Simulation summary

crystal; space group; case; functional; remark; result; experiment
LiZn2GaSe4; I-42m, no. 121; -; GGA-PBEsol; -; computed direct band gap 1.644 eV; -
Ga4Al2BAs7; R3m; -; DFT-LDA; doubtful: the gap is so narrow that the bands may be crossed or inverted; computed direct band gap 0.103 eV; -
NbOsAs; F-43m, no. 216; -; HSE06 hybrid DFT; -; "computed direct band gap 2.250 eV; hole effective mass (harmonic mean over directions) 0.464 mₑ; polycrystalline shear modulus in the Voigt-Reuss-Hill approximation 86.14 GPa; E_VRH 229.1 GPa; elastic stiffness constant C11 318.8 GPa; elastic stiffness constant C12 177.2 GPa"; -
MgCdZnWO6; R3; -; DD-RSH-CAM; -; computed direct band gap 5.548 eV; -
Ag2GaBS4; I-4; -; revTPSS; -; computed direct band gap 1.879 eV; -
β-cristobalite-type GeO2; I-42d, no. 122; +3% biaxial strain in the (001) plane; DFT-LDA; -; computed direct band gap 3.907 eV; unstrained GeO2 (rutile, P42/mnm): optical gap = 5.35 eV (direct-allowed transition)
Rb2Li2SeTe; P4mm; -; r2SCAN meta-GGA; -; computed direct band gap 2.865 eV; -
Cd3HgZn2Te6; P3m1, no. 156; -; LC-ωPBE; -; computed direct band gap 5.655 eV; -
Mg4Bi2AsPO12; Amm2, no. 38; -; GGA-PBEsol; -; computed direct band gap 3.543 eV; -
chalcopyrite CuGaS2; I-42d; -0.75% biaxial strain in the (001) plane; r2SCAN0; -; computed direct band gap 3.137 eV; unstrained CuGaS2 (I-42d): band gap = 2.49 eV
HgBe3S3Se; R3m; -2% uniaxial strain along [11-20]; HSE06 hybrid DFT; -; computed direct band gap 2.090 eV; -
RhAsO4; Cmmm, no. 65; -; HSE06 hybrid DFT; doubtful; computed direct band gap 1.041 eV; -
Rb2InBiI6; R-3; -3.6% biaxial strain in the (11-20) plane, other dimensions held; HISS+SOC; doubtful: the cells may be in different spin or electronic states, so their differences needn't come from the stated change; computed direct band gap 0.349 eV; -
InGa2AlP4; P3m1; -; HSE06 hybrid DFT; -; computed direct band gap 1.861 eV; -
ZrS2; Fd-3m, no. 227; -; DFT-LDA; -; computed direct band gap 0.365 eV; -
ZrSnO4; Cmmm, no. 65; at 4 GPa; HISS; -; computed direct band gap 5.155 eV; -
In2Ga6Se7S; P3m1, no. 156; -0.5% biaxial strain in the (0001) plane; HSE06+D3(BJ); -; "computed direct band gap 1.681 eV; E(ε) − E(0) 0.454 meV atom⁻¹; average in-plane stress (σxx + σyy)/2 (tensile > 0) -0.601 GPa"; -
BAl2As3; P3m1, no. 156; -; SCAN0; -; computed direct band gap 1.959 eV; -
Cu3Ga3SiSe8; P-4; -; evGW@r2SCAN; -; computed direct band gap 1.833 eV; -
ZnCN2; I-42d, no. 122; at 2 GPa; r2SCAN meta-GGA; -; computed direct band gap 4.320 eV; -
SnGeSeTe; R3m, no. 160; +3% biaxial strain in the (0001) plane, other dimensions held; GGA-PBEsol; -; computed direct band gap 0.339 eV; -
TlHgRhI6; P312, no. 149; -; HSE06 hybrid DFT; -; computed direct band gap 1.912 eV; -
Rb2KInBr4; P2/m; +2% uniaxial strain along [001]; HSE06 hybrid DFT; -; computed direct band gap 3.983 eV; -
GeSi6C7; R3m, no. 160; on the lattice of SnSi6C7; HSE06 hybrid DFT; -; computed direct band gap 4.073 eV; -
BeMg2Zn2Te5; R3m; +2.4% uniaxial strain along [1-100]; optB88-vdW; -; computed direct band gap 1.497 eV; -
skutterudite IrSb3; -; -1.6% biaxial strain in the (111) plane; sX-LDA; doubtful: the gap is so narrow that the bands may be crossed or inverted; computed direct band gap 0.032 eV; -
CaAg2GeS4; I222; +0.75% uniaxial strain along [100]; GGA-PBEsol; doubtful: the gap is so narrow that the bands may be crossed or inverted; computed direct band gap 0.274 eV; -
SnGe3Se3Te; Pm, no. 6; -2.4% biaxial strain in the (001) plane; HSE06 hybrid DFT; -; computed direct band gap 0.773 eV; -
Ca2Al2Se5; P-3m1, no. 164; -; r2SCAN+D3(BJ); -; computed direct band gap 1.367 eV; -
Cs2PdF6; P-3m1; at 5 GPa; TASK; -; computed direct band gap 2.803 eV; -
Al5P2AsN2; I-4m2, no. 119; -; HSE06 hybrid DFT; -; computed direct band gap 2.489 eV; -
In3Al2P5; I-4m2; -; HSE06 hybrid DFT; -; computed direct band gap 2.050 eV; In3Al2P5 (alloy, P63mc): band gap = 2.23 eV (nanostructure, 300 K, photoluminescence)